Simulation summary

Experimentally, MgSe (Fm-3m) has a bulk modulus of 62.8 GPa (powder, energy-dispersive X-ray diffraction under pressure). Calculations on rock-salt MgSe in Fm-3m with r2SCAN yield a bulk modulus of 66 GPa.
Calculations on BeAl2VO6 in Pnma, no. 62 with r2SCAN+U yield a crystallographic density Dx of 4.03 g/cm³ and a signed distance to the hull of all other phases (positive above) of 13 meV per atom.
Calculations on SrCoN in Cmcm, no. 63 with r2SCAN yield a shear modulus of 39 GPa and an E-modulus of 98 GPa.
Calculations on CaIn2O2 in P-3m1, no. 164 with r2SCAN yield a volume of 18 Å3/atom.